Simulation summary

At the DFT-r2SCAN level, BaMnPdAs2 (I-4m2) shows a quadrupole coupling size (Mn) of 19.5 MHz, a highest NQR line (Mn) of 5.60 MHz, a field gradient Vzz (As) of -8.50 ×10²¹ V/m², a field gradient's asymmetry (As) of 0.46, a quadrupole coupling size (As) of 63.9 MHz and a highest NQR line (As) of 33.1 MHz. According to DFT-r2SCAN, Mg3Ni2Ga3 (#63) has a field gradient Vzz (Ni) of 1.01 ×10²¹ V/m², a field gradient's asymmetry (Ni) of 0.92, a quadrupole coupling size (Ni) of 3.94 MHz and a highest NQR line (Ni) of 2.23 MHz. At the DFT-r2SCAN level, Rh5Pt4 (#139) shows a unscreened plasma energy of free electrons of 7.59 eV, a plasmonic quality −ε1/ε2 at 633 nm of 1.2, a sunlight absorbed by an opaque piece of 17 %, a daylight through a 10 nm film of 13 %, a width of hyperbolic range of 0.00 eV and a mean interband ε2 from 800 to 2500 nm of 61. According to DFT-r2SCAN, Sc6PtSe2 (#189) has a permittivity at 633 nm (ε1) of -4.8 and a permittivity at 633 nm (ε2) of 17. At the r2SCAN shifted to the HSE06 gap level, Ba4Y3F17 (#1) shows an onset of direct absorption at 1 per μm of 9.23 eV, a calculated onset above band gap of 0.26 eV, an onset of direct absorption at 10 per μm of 9.81 eV, a direct absorption at 589 nm of 0.00 per μm and an efficiency of an ideal solar cell 0.5 μm thick by direct absorption of 0.0 %. According to DFT-r2SCAN, Y8IrAg2 (#12) has an elastic constant (C11) of 90.5 GPa, an elastic constant (C12) of 37.2 GPa, an elastic constant (C13) of 47.1 GPa, an elastic constant (C22) of 95.8 GPa, an elastic constant (C23) of 39.1 GPa and an elastic constant (C33) of 91.7 GPa. According to r2SCAN+U, ZnFeF4 (Cmmm) has a Curie Weiss temperature of -1.3 K. According to DFT-r2SCAN, Au2Ge3 (#194) has a mean interband ε2 from 800 to 2500 nm of 62. At the DFT-r2SCAN level, Zr3RuGa3 (C2/m) shows a mean interband ε2 from 800 to 2500 nm of 35. According to DFT-r2SCAN, LaVSe3 (Pnma) has a site moments (V) of 1.82 μB. According to DFT-r2SCAN, NaCu3TiSe4 (P-43m) has a distance to the next valence band of 0.00 eV. According to DFT-r2SCAN, La3Co4Zn2 (#12) has a nearest neighbours (Co–Co) of 2.38 Å, a nearest neighbours (Co–Zn) of 2.44 Å and a nearest neighbours (La–Co) of 2.70 Å. At the DFT-r2SCAN level, Sc4CSb2N (#164) shows a volume of 17.4 Å³ per atom. At the DFT-r2SCAN level, Ca3Pd8Au (#160) shows a unscreened plasma energy of free electrons of 3.72 eV, a least unscreened plasma energy over polarisations of 3.39 eV, a lowest plasmon of 9.15 eV, a plasmonic quality −ε1/ε2 at 633 nm of 0.42, a sunlight absorbed by an opaque piece of 38 % and a daylight through a 10 nm film of 31 %. At the DFT-r2SCAN level, CaHf(BO3)2 (#148) shows a hole mass (in the ab plane) of 1.7 m_e and a hole mass (along c) of 5.5 m_e. At the r2SCAN+U level, CaLaMnFeO6 (Pc) shows an electron density of states mass of 2.5 m_e, an effective density of conduction states at 300 K of 1e+20 per cm³, a distance to the next conduction band of its spin of 0.00 eV, a distance to the conduction bottom of the other spin of 0.02 eV, a hole mass of 1.0 m_e and a hole density of states mass of 1.8 m_e. At the r2SCAN+rVV10 level, Bi2SeS2 (#71) shows a hole mass (along b) of 0.14 m_e, a hole mass (along c) of 0.78 m_e and a hole mass (along a) of 0.84 m_e. According to DFT-r2SCAN, YRh4O8 (#166) has a plasma frequency of 0.48 eV, a rms Fermi velocity of 1.50 ×10⁵ m/s, a resistivity times mean free path of 351 ×10⁻¹⁶ Ω m², a lowest plasma frequency of 0.09 eV, a highest plasma frequency of 0.59 eV and a resistivity times mean free path along best axis of 241 ×10⁻¹⁶ Ω m². At the r2SCAN+SOC level, BaYAgSeS2 (#63) shows a valence spin splitting of 0.00 meV, a valence spin splitting coefficient α of 0.00 eV Å, a conduction spin splitting of 0.00 meV and a conduction spin splitting coefficient α of 0.00 eV Å. At the DFT-r2SCAN level, LiSmP4O12 (#15) shows a volume of 12.6 Å³ per atom. Experiment gives it a volume of 12.56 Å³/atom (298 K, diffraction). At the r2SCAN+rVV10 level, C10H12AgF4N2NbO3 (Cmme) shows a nearest neighbours (O–H) of 0.96 Å, a nearest neighbours (C–H) of 1.08 Å, a nearest neighbours (C–N) of 1.34 Å, a nearest neighbours (C–C) of 1.38 Å, a nearest neighbours (Nb–O) of 1.79 Å and a nearest neighbours (H–F) of 1.81 Å. According to DFT-r2SCAN, PtGaAl (#216) has an electrons per atom (filled shells, Pt 5d) of 9.0, a band centre from the Fermi level (filled shells, Pt 5d) of -4.22 eV, an electrons per atom (filled shells, Ga 4s) of 1.1, a band centre from the Fermi level (filled shells, Ga 4s) of -6.95 eV, an electrons per atom (filled shells, Ga 4p) of 2.1 and a band centre from the Fermi level (filled shells, Ga 4p) of -3.83 eV. According to DFT-r2SCAN, TaNb5Rh2 (#115) has a plasma frequency of 3.70 eV, a rms Fermi velocity of 4.24 ×10⁵ m/s, a resistivity times mean free path of 15.9 ×10⁻¹⁶ Ω m², a lowest plasma frequency of 3.63 eV, a highest plasma frequency of 3.74 eV and a resistivity times mean free path along best axis of 15.7 ×10⁻¹⁶ Ω m². According to r2SCAN+rVV10, NaHgPS4 (#82) has an electron density of states mass of 0.48 m_e, an effective density of conduction states at 300 K of 8.3e+18 per cm³, a distance to the next conduction band of 1.36 eV, a hole mass of 2.4 m_e, a hole density of states mass of 4.9 m_e and an effective density of valence states at 300 K of 2.7e+20 per cm³.